HSE06+D3 predicts that CsCl-type ZrIr has an energy of formation of -0.9 eV/atom.

PBEsol predicts that PbVO2(SeO3)F (Pbca) has an energy of formation of -1.8 eV/atom.

HSE06 with spin-orbit coupling predicts that Na6Si3OS8 (P21/c) (structure relaxed at the r²SCAN level) has a calculated least direct gap of 4.68 eV.

BLYP gives terbium orthoferrite (Pnma) (remark: in its own antiferromagnetic order; 4f moments left out) a net moment of 0.0 μB/atom.

HSE06 gives Na2In2GeS6 (Cc) (geometry from r2SCAN plus rVV10 nonlocal correlation) a calculated least direct gap of 3.39 eV. In the lab, it shows a band gap of 3.17 eV (powder, 298 K, UV-vis diffuse reflectance).

r2SCAN+rVV10 gives orthorhombic SiP (Cmc21) a cohesive energy of 4.35 eV per atom.

rev-vdW-DF2 predicts that Ba4B11O20F (Cmc21) has a lattice constant a of 18.895 Å, a lattice constant b of 10.696 Å and a lattice constant c of 8.633 Å. Experimentally, Ba4B11O20F (Cmc21) has a = 18.811, b = 10.715, c = 8.603 Å (296 K, diffraction, on the paper's own axes).

LAK predicts that A15 V3Ga (Pm-3n) has an energy of formation of -0.2 eV/atom.

revPBE predicts that CaCu5-type lanthanum pentanickel has an elastic constant C33 of 244 GPa, an elastic constant C44 of 59.0 GPa and an elastic constant C66 of 45.3 GPa. In the lab, it shows a C33 of 230 GPa (hexagonal) and a C44 of 59.9 GPa (hexagonal).

AM05 gives SrIn2As2 (P63/mmc) an elastic constant C33 of 86.4 GPa, an elastic constant C44 of 28.9 GPa and an elastic constant C66 of 32.1 GPa.

vdW-DF-cx predicts that indium nitride has an isotropic shear modulus of 51.8 GPa, an isotropic Young's modulus of 138 GPa, an isotropic Poisson's ratio of 0.327, an elastic constant C11 of 209 GPa, an elastic constant C12 of 105 GPa and an elastic constant C13 of 87.4 GPa. In the lab, it shows a C12 of 104 GPa (298 K). In the lab, InN (P63mc) shows a C11 of 225 GPa (film, grazing-incidence inelastic x-ray scattering) and a C13 of 108 GPa (film, grazing-incidence inelastic x-ray scattering).

rev-vdW-DF2 predicts that V2AlC MAX phase (P63/mmc) (remark: the same as without the splitting, since it is a metal in rev-vdW-DF2) has a highest phonon at Γ with LO-TO splitting of 704 cm⁻¹.

B3LYP predicts that the barium aluminum selenide BaAl4Se7 (Pc) has a lattice constant a of 7.789 Å, a lattice constant b of 6.729 Å, a lattice constant c of 15.221 Å and a cell angle β of 120.62 degrees.

B3LYP gives alpha-cadmium sulfate (Pmn21) a volume of 13 Å³/atom. When it is measured, the volume is 12.12 Å³/atom (diffraction).

DD-RSH-CAM with spin-orbit coupling predicts that Na3WO4Cl (P4/nmm) (structure relaxed at the r²SCAN level) has a calculated least direct gap of 8.94 eV.

PBE+D3 predicts that C14 Laves phase NbFe2 (P63/mmc) has a spin moment of Nb of 0.11 μB and a spin moment of Fe of 1.19 μB.